Calculated properties

Compound, Space group, Theory, Result, experiment
Cs2GeTe3, C2/m, r²SCAN+rVV10, net magnetic moment μ 0.00 μ_B/atom, -
Cs2NbVBr6, P-3m1, r²SCAN+U, energy relative to the most stable decomposition products 45 meV atom⁻¹, -
TlLuS2, P-3m1, HSE06, calculated energy gap 1.12 eV, -
VO2 (vanadium dioxide), Pa-3, PBE, atomic volume 9.2 Å³/atom, VO2 (P21/c): volume = 9.84 Å³/atom (diffraction)
Li2FeO3, Cmc21, r2SCAN, largest atomic magnetic moment 2.75 μ_B; μ0M 0.00 T; ferromagnetic stabilization energy relative to the lowest competing magnetic order -100.9 meV per magnetic atom, -
Mn2VSi, Fm-3m, r2SCAN, crystallographic density Dx 7.03 g/cc; energy relative to the most stable decomposition products -37 meV atom⁻¹; atomization energy per atom 4.35 eV/atom; density of states at the Fermi level 0.44 per eV per atom, -
double perovskite calcium orthotellurate, -, G0W0 with spin-orbit coupling, calculated energy gap 6.34 eV, -
Pr2O2(CO3), Ama2, PBE, crystallographic density Dx 5.44 g/cc; energy relative to the most stable decomposition products -161 meV atom⁻¹, -